Simulation summary

[HSE] hexagonal KCuSe (P6_3/mmc, hexagonal): volume per atom = 25 Å³/atom; vs experiment: volume = 24.06 Å³/atom (diffraction)
[GGA-PBEsol] La3LuO6 (P3m1), at 15 GPa: volume per atom = 14 Å³/atom
[HSE] trigonal CsRbTeF6 (P3, trigonal): volume per atom = 20 Å³/atom
[r²SCAN-L] tetragonal Ti4AgAl3 (I4/mmm, tetragonal): volume per atom = 16 Å³/atom
[r²SCAN+SOC] Fr2WOCl5 (I4mm), at 2 GPa: volume per atom = 28 Å³/atom
[rVV10] tetragonal NaH4WNS4 (I-4, tetragonal): volume per atom = 18 Å³/atom
[HISS] Ba4La2AlInO2 (I4/mmm): volume per atom = 30 Å³/atom
[PET-MAD-S 1.6 (machine-learned potential)] monoclinic Li2YBiTe4 (P2/m, monoclinic): volume per atom = 29 Å³/atom
[HSE] Heusler HfCo2Sn: volume per atom = 15 Å³/atom; vs experiment: volume = 15.03 Å³/atom (diffraction)
[HSE] orthorhombic NbPt2 (Immm, orthorhombic), +3% uniaxial strain along [010]: volume per atom = 16 Å³/atom; vs experiment: unstrained NbPt2 (Immm): volume = 15.60 Å³/atom (diffraction)
[vdW-DF3-opt2] trigonal SnCdTe2 (P3m1, trigonal), +3% biaxial strain in the (0001) plane: volume per atom = 38 Å³/atom
[rVV10] trigonal Ti2S2SeTe (P3m1, trigonal): volume per atom = 23 Å³/atom
[PET-MAD-S 1.6 (machine-learned potential)] B2 NiAl (Pm-3m, cubic), -1% uniaxial strain along [110]: volume per atom = 12 Å³/atom; vs experiment: unstrained NiAl (Pm-3m): volume = 11.96 Å³/atom (diffraction)
[r²SCAN+D3(BJ)] orthorhombic Y2Se3 (Fddd, orthorhombic): volume per atom = 29 Å³/atom
[r²SCAN+SOC] YAu5 (P6/mmm): volume per atom = 20 Å³/atom
[PET-OMAD-S (machine-learned potential)] cubic MgTiRhGa (F-43m, cubic): volume per atom = 15 Å³/atom